{"formula": "CdZn3O4", "sg": "Pm", "xc": "GGA-PBEsol", "a [Å]": 5.370, "lattice constant b [Å]": 3.300, "c lattice constant [Å]": 5.803, "D_calc [g/cc]": 6.017, "average distance from each atom to its closest neighbor [Å]": 1.991, "interaxial angle β in the conventional cell [°]": 90.47}
{"formula": "Mg3HgTe4", "sg": "P-43m", "case": "at 2 GPa", "xc": "GGA-PBEsol", "remark": "doubtful", "cell volume per atom [Å³ per atom]": 32}
{"formula": "In3Al2P5", "sg": "R3m", "xc": "PBE+D3(BJ)", "computed min. direct gap [eV]": 1.158, "measured": "In3Al2P5 (alloy, P63mc): band gap 2.23 eV (nanostructure, 300 K, photoluminescence)"}
{"formula": "InGaSb2", "sg": "Cm", "xc": "PBEsol+SOC", "density of states within about 0.2 eV of the Fermi energy [states/eV per atom]": 0.415}
{"formula": "PbZrO2Se", "sg": "P4/mmm", "xc": "GGA-PBE", "cell volume per atom [Å³ per atom]": 19}
{"formula": "MoSeTe", "case": "isolated sheet", "xc": "rSCAN", "remark": "doubtful", "electron affinity [eV]": 4.9}
{"formula": "Ta2TiSi6", "sg": "C222", "xc": "GGA-PBEsol", "a [Å]": 4.728, "lattice constant b [Å]": 8.219, "c lattice constant [Å]": 6.553, "D_calc [g/cc]": 7.541, "average distance from each atom to its closest neighbor [Å]": 2.554, "smallest first-neighbour distance of tantalum [Å]": 2.603}
{"formula": "Ta2AsP", "sg": "Imm2", "case": "+0.5% uniaxial strain along [010]", "xc": "r²SCAN+rVV10", "density of states within about 0.2 eV of the Fermi energy [states/eV per atom]": 0.129}
{"formula": "Na5LiS6", "sg": "Amm2", "case": "+2.4% biaxial strain in the (010) plane", "xc": "GGA-PBE", "CBM effective mass [m₀]": 0.37}
{"formula": "FeVO4", "sg": "Cmmm", "xc": "PET-OMat-S (machine-learned potential)", "softest optical mode frequency at q = 0 (negative if unstable) [cm⁻¹]": -307.2}
{"formula": "SnNbGe2", "sg": "Pmm2", "xc": "GGA-PBEsol", "D_calc [g/cc]": 6.188, "average distance from each atom to its closest neighbor [Å]": 2.623, "a [Å]": 2.871, "lattice constant b [Å]": 4.681, "c lattice constant [Å]": 7.127, "mean distance d_avg of the 4 nearest atoms from the Nb site [Å]": 2.704}
{"formula": "Fe2CoNi", "sg": "P4mm", "xc": "revTPSS", "net magnetic moment μ [μ_B/atom]": 2.0}
{"formula": "In2PAs", "sg": "R3m", "case": "+1.2% biaxial strain in the (0001) plane", "xc": "PBE+D3(BJ)", "cell volume per atom [Å³ per atom]": 28}
{"formula": "tetragonal tin(II) oxide", "xc": "DFT-LDA", "computed band gap Eg [eV]": 0.2, "measured": "band gap 0.7 eV"}
{"formula": "InGaSe2", "case": "sheet", "xc": "WC", "computed min. direct gap [eV]": 1.645}
{"formula": "rock-salt magnesium monoxide", "xc": "PBE+D3", "harmonic mean of the directional hole effective masses [m₀]": 0.861}